germanium(II) oxide (space group Imm2, No. 44)
functional: optPBE-vdW
remark: without LO-TO splitting
highest optical phonon frequency at Γ: 591 cm⁻¹

antiperovskite AlLa3C, in the unit cell of La3AlO
functional: MACE-MPA-0 (machine-learned potential)
lowest zone-centre optic mode frequency (negative when imaginary): -65.55 cm⁻¹

Y2In2GaN5 (space group R-3m)
functional: r2SCANh
mean atomic volume: 13 Å^3/atom

C15 Co2Ti (space group Fd-3m, No. 227), applied [001]–[110] shear of +3.6%
functional: MEAM (force field)
lowest zone-centre optic mode frequency (negative when imaginary): 91.13 cm⁻¹

GaB3As3Bi (space group P3m1, No. 156)
functional: MS1
remark: doubtful: the gap is so narrow that the bands may be inverted
me*: 0.30 m₀

NaYS2 (space group R-3m)
functional: LDA (VWN)
calculated VBM–CBM gap: 2.1 eV
experiment: NaYS2 (R-3m): band gap 4.01 eV (doped, band edge in photoluminescence excitation)

SrSiN2 (space group I-42d)
functional: GLLB-SC
direction-averaged hole mass mh (harmonic mean): 1.448 m₀

palladium diselenide (space group P21/c, No. 14), under 3 GPa
functional: vdW-DF3-opt2
lowest zone-centre optic mode frequency (negative when imaginary): 52.91 cm⁻¹

V2CN (space group P-6m2, No. 187)
functional: RPA@r2SCAN
heat of formation: -0.7 eV/atom

V2WMo (space group Fm-3m), at 3 GPa
functional: r2SCAN meta-GGA
unit cell dimension a: 6.098 Å
mass density: 11.18 g cm⁻³
average nearest-neighbor distance: 2.641 Å

HP-SnPdLa
functional: PBEsol+DMFT
max. long-lived d moment (PM state): 0.025 Bohr magnetons
largest instantaneous d-electron local moment: 0.740 Bohr magnetons
mass enhancement m*/m: 1.006

AuLaS3 (space group P21/m, No. 11)
functional: r2SCAN meta-GGA
highest zone-center phonon frequency of the computed cell: 351.4 cm⁻¹

MoNb2Ta2P5 (space group P-6m2, No. 187)
functional: HSE06 hybrid DFT
remark: doubtful: it includes the strain energy of another functional's geometry
heat of formation: -1.0 eV/atom

Hf6Mo3TlIn2 (space group Cmmm)
functional: r2SCAN meta-GGA
average DOS within approximately ±0.4 eV of the Fermi level: 0.513 states/eV per atom
highest zone-center phonon frequency of the computed cell: 213.2 cm⁻¹
Hf2MoIn–Hf2MoTl mixing energy (P4/mmm endmembers as reference): 1.174 meV atom⁻¹

GeSb4Se7 (space group P-3m1, No. 164), applied [1-100]–[0001] shear of +1.5%
functional: r2SCAN+rVV10
calculated smallest valence-to-conduction band gap at the same k-point: 0.215 eV

La3PS2 (space group Immm, No. 71)
functional: HSE06 hybrid DFT
bulk modulus B0: 83 GPa

InNiRhSc (space group Imm2, No. 44)
functional: HSE06 hybrid DFT
average DOS within approximately ±0.4 eV of the Fermi level: 0.423 states/eV per atom

BiSrAsO6 (space group P312, No. 149), -2.4% biaxial strain parallel to (0001)
functional: DFT (PBEsol)
lowest zone-centre optic mode frequency (negative when imaginary): 101.8 cm⁻¹

Ga2ZnSTe2Se (space group P1, No. 1), -1.6% biaxial strain parallel to (100)
functional: DFT (PBEsol)
ΔE vs. the undeformed cell: 3.086 meV atom⁻¹
mean in-plane stress σ∥ (positive = tensile): -1.215 GPa

AuNa2Cl (space group Fm-3m, No. 225)
functional: EV93
direction-averaged hole mass mh (harmonic mean): 0.552 m₀

ZnMg4S3Se2 (space group R3m, No. 160)
functional: TM
heat of formation: -1.2 eV/atom

VAgBeO4 (space group I-4, No. 82)
functional: HISS+SOC
calculated VBM–CBM gap: 4.2 eV

SnRbH (space group P21/m, No. 11)
functional: PBEsol+SOC
mean atomic volume: 29 Å^3/atom

GaAl3N4 (space group Amm2), +1% uniaxial strain along [100]
functional: GW (G₀W₀@HSE06)
calculated smallest valence-to-conduction band gap at the same k-point: 4.968 eV
experiment: Al0.75Ga0.25N (alloy, wurtzite, P63mc): band gap 5.25 eV (film, 300 K, deep-UV photoluminescence)

AlZn2Y (space group Amm2, No. 38)
functional: r2SCAN meta-GGA
mass density: 5.545 g cm⁻³
average nearest-neighbor distance: 2.694 Å
unit cell dimension a: 6.614 Å
b-axis lattice constant: 4.400 Å
c lattice constant: 10.15 Å
average of the 5 shortest interatomic distances from the Al site: 2.651 Å

ordered Cd0.75Hg0.25Se (space group P-43m, No. 215)
functional: Stillinger-Weber (force field)
lowest zone-centre optic mode frequency (negative when imaginary): 83.32 cm⁻¹

NbLi2PO6 (space group R-3, No. 148)
functional: r2SCAN meta-GGA
remark: doubtful
me*: 1.76 m₀

Zn2AuCaGe (space group I4mm, No. 107)
functional: optB88-vdW
mean atomic volume: 20 Å^3/atom

GaZn2AgSe4 (space group I-42m, No. 121), uniaxial strain ∥ [110]: -2.4%
functional: Hartree-Fock
calculated smallest valence-to-conduction band gap at the same k-point: 7.924 eV

ordered La2Se1.5S1.5 (space group Pmc21, No. 26)
functional: r2SCAN meta-GGA
heat of formation: -2.4 eV/atom

CuGeSbTe (space group R3m, No. 160), applied [0001]–[11-20] shear of +1.2%
functional: PET-OMAD-S (machine-learned potential)
ΔE vs. the undeformed cell: 0.245 meV atom⁻¹
stress in shear: 0.232 GPa

HgSn2O2Cl2 (space group C2/m, No. 12)
functional: HSE06+BSE
binding energy of the lowest Q = 0 exciton: 0.548 eV
spectral position of the lowest-energy bright exciton: 2.952 eV
index of refraction n at a wavelength of 589 nm accounting for electron-hole attraction: 2.489